DFT results

Task: estimate the MGGAC result for W₂TiS₆ in P-6m2.
Answer: calculated Eg 0.00 eV

Q: What does MACE-MPA-0 (machine-learned potential) give for V₄CrRu in P4/mmm?
A: The elastic constant C44 is 80.66 GPa, the Poisson's ratio (Voigt–Reuss–Hill average) is 0.321, the longitudinal sound speed in the polycrystalline material is 6.920 km/s, the transverse wave speed cT in a polycrystalline solid is 3.552 km/s and the ΘD (elastic) is 502.5 K.

Q: What does GGA-PBEsol give for Pb2FeTaO6 in P4/mmm (remark: not the ground state)?
A: The magnetization M is 0.38 Bohr magnetons per atom.

Task: estimate the GGA-PBEsol result for YLuAl₂O₆ in P-3m1.
Answer: CBM effective mass 0.38 mₑ

Q: What does MACE-MPA-0 (machine-learned potential) give for Ba₄Sr₆NiPd in Pmmm?
A: The volume is 49.4 Å3/atom.

Task: estimate the r2SCAN meta-GGA result for GdPd₂Si₂ in I4/mmm.
Answer: density of states within about 0.2 eV of the Fermi energy 0.478 states/eV per atom, spin polarization near the Fermi level -10.89 % and largest atomic spin magnetic moment 6.820 μ_B

Q: What does GGA-PBEsol give for tetracobalt nitride (Co₄N) in Pm-3m (P = 16 GPa)?
A: The 589 nm refractive index is 2.417 and the 193 nm refractive index is 1.447.

Task: estimate the r2SCAN meta-GGA result for CoPt₄Ni₃Si₄ in Pm.
Answer: density of states within about 0.4 eV of the Fermi energy 0.288 states/eV per atom

Task: estimate the GGA-PBEsol result for Ca₃Mg₂Au₂P₄ in P-3m1.
Answer: bulk modulus B0 71 GPa

Q: What does r2SCAN meta-GGA give for LaScAl₂O₆ in P4/mmm (+1.5% [100]/[001] shear strain)?
A: The hole effective mass (harmonic mean over directions) is 0.789 mₑ, the strain energy Es is 1.024 meV atom⁻¹ and the shear stress is 2.164 GPa.

Task: estimate the GGA-PBEsol result for InGa6As7 in R3m (-0.8% biaxial strain in the (0001) plane).
Answer: strain energy Es 1.550 meV atom⁻¹ and average in-plane stress (σxx + σyy)/2 (tensile > 0) -1.226 GPa

Task: estimate the vdW-DF-cx result for copper(II) sulfate (CuSO₄) in C2/c.
Answer: calculated Eg 0.15 eV

Task: estimate the rVV10 result for MnC₁₈N₅H₁₆O₄ in P-1 (uniaxially strained by +3% along [001]).
Answer: volume 9.7 Å3/atom
Experiment gives unstrained MnC18N5H16O4 (P-1) a volume of 9.96 Å³/atom (296 K, diffraction).

Task: estimate the AM05 result for Cr₂AgSe₄ in Fd-3m (parallel spin alignment).
Answer: volume 20.8 Å3/atom

Task: estimate the GGA-PBEsol result for Co₂Pt₅Ni₃ in C2/m.
Answer: density of states within about 0.2 eV of the Fermi energy 1.272 states/eV per atom, spin polarization near the Fermi level -55.52 % and largest atomic spin magnetic moment 1.906 μ_B

Q: What does SevenNet-l3i5 (machine-learned potential) give for Ga7AlP4As4 in R3m?
A: The volume is 22.1 Å3/atom.

Q: What does r2SCAN+D3(BJ) give for InSbO₂ in R-3m?
A: The formation energy is -1.39 eV per atom.

Task: estimate the HISS result for MgCo₂O₃ in Cmmm.
Answer: largest atomic spin magnetic moment 0.914 μ_B

Q: What does PET-OMat-S (machine-learned potential) give for ZnMn₂TiO₆ in R3 (remark: without LO-TO splitting)?
A: The maximum zone-center phonon frequency (no LO-TO splitting) is 641 1/cm.

Q: What does MS1 give for AlB2-type tantalum diboride?
A: The volume is 9.1 Å3/atom.
Experimentally, it has a volume of 8.81 Å³/atom (diffraction).

Q: What does HSE06 hybrid DFT give for Na₂MnF₄ in Fmmm?
A: The magnetization M is 0.00 Bohr magnetons per atom.

Q: What does r2SCAN meta-GGA give for CsAgC2 in P42/mmc?
A: The absorption edge at α = 10 μm⁻¹ is 3.169 eV, the reflectance R at λ = 589 nm is 10.87 %, the 589 nm refractive index is 1.984, the extinction coefficient at 589 nm is 0.000, the 193 nm refractive index is 1.705 and the extinction coefficient at 193 nm is 0.500.

Q: What does GGA-PBEsol give for tungsten (W) in Fd-3m ((001) in-plane biaxial strain of +0.75%)?
A: The density of states within about 0.2 eV of the Fermi energy is 1.368 states/eV per atom, the strain energy Es is 0.865 meV atom⁻¹ and the average in-plane stress (σxx + σyy)/2 (tensile > 0) is 1.283 GPa.

Q: What does HSE06 hybrid DFT give for YFeCd₅ in P4/mmm (cell parameters taken from YFeIn₅)?
A: The magnetization M is 0.00 Bohr magnetons per atom.